At the HSE06@PBE level, Al2GaBAs4 (space group No. 111) shows a theoretical band gap of 1.2 eV.
According to DFT (PBEsol), the (11-20) surface of SiC (space group R-3m) (4.6 Å film) has a theoretical band gap of 0.0 eV. Experimentally, bulk SiC (hexagonal, P63mc) has a band gap of 3.0 eV (300 K).
At the LAK level, CsKPb2Br6 (space group Amm2) shows a theoretical band gap of 2.6 eV.
At the GW (G0W0 from PBE) level, ordered Ga0.5Al0.5As0.75P0.25 (space group No. 42) shows a theoretical band gap of 1.7 eV.
According to DFT (PBEsol), the Ga2AlP2As(100) surface (space group No. 119) (film thickness 5.9 Å) has a theoretical band gap of 0.2 eV.
At the rev-vdW-DF2 level, a nanosheet of ordered Hf0.25Zr0.75S0.5SeTe0.5 (remark: doubtful: the gap is so narrow that the bands may be crossed or inverted) shows a theoretical band gap of 0.1 eV.
According to DFT (PBEsol), YNbO4 (yttrium niobate) (space group No. 13) has a theoretical band gap of 3.4 eV. In experiments on YNbO4 (monoclinic fergusonite, C2/c), the band gap is 4.55 eV (powder, UV-vis diffuse reflectance).
At the HSE06 hybrid DFT level, a (11-20)-oriented surface of cadmium indium aluminum oxide CdInAlO4 (space group No. 160) (film thickness 8.4 Å) shows a theoretical band gap of 2.5 eV.
According to HSE06@PBE, the zinc-blende gallium nitride(110) surface (space group No. 216) (film thickness 6.4 Å) has a theoretical band gap of 2.8 eV. Experiment gives bulk GaN (zincblende, F-43m) a band gap of 3.27 eV (direct).
At the HSE06 hybrid DFT level, Co3Se4 (tricobalt tetraselenide) (space group No. 12) shows a theoretical band gap of 0.0 eV.
According to optB88-vdW, Al2GaB3N3As3 (space group P-62m) has a theoretical band gap of 0.7 eV.
At the DFT-LDA level, the (010) surface of Al4PAs3 (space group Cm) (4.0 Å film) shows a theoretical band gap of 2.0 eV.
According to DFT (PBEsol), the (11-20) surface of Li2TaNbO6 (space group R-3) (10.4 Å film) (remark: doubtful: the cells may differ in a second way, such as a distortion that only some of them made, so their differences needn't come from the stated change) has a theoretical band gap of 3.1 eV.
According to DFT (PBEsol), the (010) surface of HfTaNbC3 (space group Imm2) (11.2 Å film) has a theoretical band gap of 0.0 eV.
At the DFT-LDA level, a nanosheet of WSeTe (space group No. 164) (3-layer-thick film) shows a theoretical band gap of 0.7 eV.
At the DFT (PBE) level, the intermetallic Ni3Zn2Al(101) surface (space group No. 123) (film thickness 10.7 Å) shows a theoretical band gap of 0.0 eV.
At the DFT (PBEsol) level, the ordered TiSi0.5Ge1.5(100) surface (space group No. 5) (film thickness 6.4 Å) shows a theoretical band gap of 0.0 eV.
At the PBE0@PBE level, the (100) surface of PbSbS2Br (space group C2/m) (13.7 Å film) shows a theoretical band gap of 2.4 eV.
At the DFT (PBEsol) level, a (10-10)-oriented surface of hafnium titanium nitride HfTi2N3 (space group No. 164) (film thickness 10.7 Å) shows a theoretical band gap of 0.0 eV.
At the rev-vdW-DF2 level, rhombohedral germanium selenide shows a theoretical band gap of 0.5 eV. Experiment gives GeSe (Pnma) a band gap of 1.0 eV (single crystal, optical absorption).
At the PBE+D4 level, a (010)-oriented surface of Au2S3 (gold(III) sulfide) (space group No. 43) (film thickness 10.8 Å) shows a theoretical band gap of 0.3 eV.
At the PBE0@PBE level, the ferroelectric lithium tantalate(11-20) surface (space group No. 161) (film thickness 10.3 Å) shows a theoretical band gap of 6.0 eV. Measurements on bulk LiTaO3 (R3c) find a band gap of 4.71 eV (UV absorption edge).
At the DFT (PBEsol) level, the cesium rubidium platinum chloride CsRbPtCl6 (space group No. 216) shows a theoretical band gap of 1.9 eV.
At the DFT (PBE) level, ordered In0.5Ga0.5Se (space group No. 10) shows a theoretical band gap of 0.0 eV.
At the r2SCAN meta-GGA level, C (space group Fd-3m) shows a theoretical band gap of 4.3 eV. Experimentally, it has a band gap of 5.5 eV (diamond, 298 K).
At the DFT (PBEsol) level, the intermetallic LaAuAl3(100) surface (space group No. 107) (film thickness 6.5 Å) shows a theoretical band gap of 0.0 eV. In experiments on bulk LaAuAl3 (I4mm), the band gap is 0 eV (a metal, no gap).
According to HSE06@PBE, MgZnTe2 (space group R3m) has a theoretical band gap of 2.2 eV.
At the HSE06@PBE level, the (110) surface of LiI (space group Fm-3m) (10.5 Å film) shows a theoretical band gap of 4.5 eV. In the lab, bulk LiI (rock salt, Fm-3m) shows a band gap of 6.1 eV (mostly low-temperature values).
At the HSE06 hybrid DFT level, ordered BaTi0.5Zr0.5O3 (space group No. 123) shows a theoretical band gap of 3.2 eV. Measurements on BaTi0.5Zr0.5O3 (alloy, Pm-3m) find a band gap of 3.3 eV (diffuse reflectance).
At the r2SCAN+rVV10 level, a nanosheet of 1T-chromium ditelluride (space group No. 164) (2-layer-thick film) shows a theoretical band gap of 0.0 eV.
According to HSE06@PBE, LuTaO4 (space group P2/c) has a theoretical band gap of 6.4 eV.
According to DFT-LDA, the delta′-niobium nitride(10-10) surface (space group No. 194) (film thickness 5.2 Å) has a theoretical band gap of 0.0 eV. Measurements on bulk NbN (phase not stated) find a band gap of 0 eV (a metal, no gap).